Calculated properties

RuSn in P6_3/mmc was studied in DFT (r2SCAN), where its calculated density equals 9.320 g/cm³, its mean nearest-neighbour distance equals 2.660 Å, its cell parameter a equals 4.186 Å, its unit-cell edge length c equals 5.160 Å and its mean distance d_avg of the 8 nearest atoms from the Ru site equals 2.700 Å.

TiNb2Ru3 in P4/mmm was studied in DFT (PBEsol), where its bulk modulus B equals 249 GPa.

Mg4Co in I4/m was studied in DFT (r2SCAN), where its V/N equals 18.4 A^3/atom.

Within DFT (PBEsol), InAl3PAs3 in Pmm2 (at 8 GPa) is found to have a V/N of 21.3 A^3/atom.

Li2BaSe2 in P-3m1 was studied in DD-PBE0, where its computed energy band gap equals 3.76 eV.

Within rVV10, CaPb2BrCl5 in Cm is found to have a V/N of 29.9 A^3/atom.

Within DFT (r2SCAN), In2AlGaSe4 in I-42m (on the lattice of In2AlGaTe4) is found to have a mean nearest-neighbour distance of 2.694 Å and a mean distance d_avg of the 2 nearest atoms from the Se site of 2.471 Å.

Within hybrid DFT (HSE06), ZrSnSe2Te2 in P2/m is found to have a density of states within about 0.2 eV of the Fermi energy of 0.229 states/eV per atom.

FeB2 (iron diboride) in Pmmn was studied in DFT (r2SCAN), where its V/N equals 7.6 A^3/atom. When FeB2 (P6/mmm) is measured, the volume is 8.12 Å³/atom (diffraction).

Mg8SeSTe6 in Pm (-2% uniaxial strain along [010]) was studied in hybrid DFT (HSE06), where its lowest zone-center optical phonon frequency (negative if imaginary) equals 41.59 cm^-1.

CaMg4Ge3 in P4/mmm was studied in hybrid DFT (HSE06) (remark: doubtful: it includes the strain energy of another functional's geometry), where its E_f equals -0.38 eV/atom.

Sc2NiP in Amm2 was studied in PET-OMat-S (machine-learned potential), where its V/N equals 16.8 A^3/atom.

CrNiO3 in R-3 was studied in DFT (LDA), where its magnetization M equals 0.00 μB per atom.

LuSb2O4Cl in P4/mmm (+2.4% biaxial strain in the (100) plane, other dimensions held) was studied in DFT (PBEsol) (remark: without LO-TO splitting), where its highest phonon wavenumber at q = 0 (without LO–TO splitting) equals 540 cm^-1.

Within DFT (PBEsol), HfZrN2Se in C2/m is found to have a polycrystalline longitudinal elastic wave velocity v_l of 5.729 km/s, a transverse acoustic velocity v_T in polycrystalline form of 3.165 km/s and a Debye temperature from elastic wave velocities of 427.3 K.

full-Heusler NbFe2Al in Fm-3m (-2% biaxial strain in the (110) plane) was studied in hybrid DFT (HSE06), where its computed energy band gap equals 0.87 eV.

Within SevenNet-l3i5 (machine-learned potential), SrCa2N2 in P-3m1 is found to have a modulus of rigidity (Hill average) of 26.91 GPa, a VRH-averaged elastic modulus E of 70.80 GPa, a second-order elastic constant C11 of 114.7 GPa, a second-order elastic constant C12 of 52.58 GPa, a second-order elastic constant C13 of 47.62 GPa and a second-order elastic constant C33 of 71.03 GPa.

Sr2MnO2Cl2 in I4/mmm (+1.6% uniaxial strain along [001]) was studied in hybrid DFT (HSE06), where its V/N equals 19.0 A^3/atom.

Ga2Al2As3Bi in Fmm2 was studied in DFT (PBEsol), where its lowest zone-center optical phonon frequency (negative if imaginary) equals 59.55 cm^-1, its average lattice thermal conductivity at room temperature equals 13.48 W/(m K) and its direction-averaged lattice contribution to the thermal conductivity at room temperature with every element isotopically pure equals 13.57 W/(m K).

Within PET-MAD-S 1.6 (machine-learned potential), LiAg2Cu2 in Cmcm is found to have a modulus of rigidity (Hill average) of 36.35 GPa, a VRH-averaged elastic modulus E of 94.99 GPa, a highest zone-center phonon frequency of the computed cell of 344.5 cm^-1, a ν (Hill average) of 0.306, a polycrystalline longitudinal elastic wave velocity v_l of 4.002 km/s and a transverse acoustic velocity v_T in polycrystalline form of 2.114 km/s.

IrPtSn4 in P4/mmm was studied in HISS+SOC (remark: doubtful), where its alloy formation enthalpy from the Fm-3m parent compounds PtSn2 and IrSn2 equals -45.67 meV atom⁻¹.

Cd4MnSe2Te3 in Imm2 was studied in vdW-DF2 (remark: not the ground state), where its largest on-site spin moment equals 4.190 μB.

Within DFT (PBEsol), SrCaTi2N4 in P4mm (remark: without LO-TO splitting) is found to have a highest phonon wavenumber at q = 0 (without LO–TO splitting) of 822 cm^-1.

Within DFT (r2SCAN), Cu2GaZn3 in P-4m2 is found to have a computed energy band gap of 0.00 eV.

Zr4Ti3NbGe4 in I-42m was studied in DFT (r2SCAN), where its calculated density equals 6.764 g/cm³, its mean nearest-neighbour distance equals 2.740 Å, its cell parameter a equals 5.409 Å, its unit-cell edge length c equals 14.97 Å, its average distance from Ti to its 8 nearest neighbors equals 2.714 Å and its average distance from Nb to its 8 nearest neighbors equals 2.723 Å.

SrRuO3 in Imma was studied in DFT (PBEsol) (remark: without LO-TO splitting), where its highest phonon wavenumber at q = 0 (without LO–TO splitting) equals 663 cm^-1.

Within DFT (PBEsol), GdScO3 (gadolinium scandate) in Pnma (-1% uniaxial strain along [001]) is found to have a largest on-site spin moment of 6.848 μB, an elastic strain energy of 0.825 meV atom⁻¹ and a uniaxial normal stress (compression negative) of -2.123 GPa.

delafossite copper gallium oxide in R-3m (at 5 GPa) was studied in r²SCANh, where its computed minimum direct band gap equals 3.455 eV. Measurements on CuGaO2 (Pna21) at ambient pressure find a band gap of 1.47 eV (powder, diffuse reflectance absorption edge).

Within vdW-DF2, RhSn2 in Fm-3m is found to have an E_f of -0.22 eV/atom.

Cr2Co in Fd-3m (-1.5% biaxial strain in the (111) plane) was studied in mBEEF, where its elastic strain energy equals 6.730 meV atom⁻¹ and its mean in-plane normal stress in the tension-positive convention equals -6.578 GPa.

Within hybrid DFT (HSE06), L12 FePt3 in Pm-3m (+0.8% biaxial strain in the (001) plane) (remark: not the ground state) is found to have a lowest zone-center optical phonon frequency (negative if imaginary) of 110.2 cm^-1.

Within DFT (LDA), Cs2H2FCl3 in Fmm2 is found to have an E_f of -1.75 eV/atom.